Simulation summary

pyrite-type NiS$_2$ (Pa-3) | HSE06+D3 (remark: D3 may have made this false) | theoretical E$_g$^dir 2.45 eV
B2 ScRu (Pm-3m) | PET-OMATPES (a learned potential that was trained on r²SCAN), at its own relaxed structure and not DFT's | ΔH$_f$ -0.56 eV per atom; vs experimental value: formation enthalpy = -89 kJ/mol, or -0.4612 eV/atom (powder, direct synthesis calorimetry)
PtAs2 (Pa-3) | r2SCAN | energy of cohesion 4.38 eV per atom
CoPdO$_2$ delafossite | revTPSS | C$_{33}$ 568 GPa | C$_{44}$ 52.2 GPa | C$_{66}$ 98.3 GPa
zinc-blende HgSe (F-43m) | rVV10 | rigidity modulus μ of the isotropic aggregate 10.7 GPa | polycrystalline elastic modulus E 29.6 GPa | polycrystalline Poisson's ratio ν 0.387 | C$_{11}$ 50.7 GPa | C$_{12}$ 40.2 GPa | C$_{13}$ 40.2 GPa; vs experimental value: shear modulus = 14.8 GPa (isotropic average of measured elastic constants), Poisson's ratio = 0.361 (isotropic average of measured elastic constants), C11 = 61 GPa (cubic), C12 = 44 GPa (cubic)
Mn2SiO4 (Pnma) | r²SCAN+rVV10 | energy of cohesion 5.76 eV per atom
beta-K$_2$CrO$_4$ | HSEsol | ΔH$_f$ -1.91 eV per atom; vs experimental value: formation enthalpy = -1403.7 kJ/mol (298 K)
L12-ordered Mn$_3$Ir | r²SCAN0 | magnetic moment per atom 1.04 μB/atom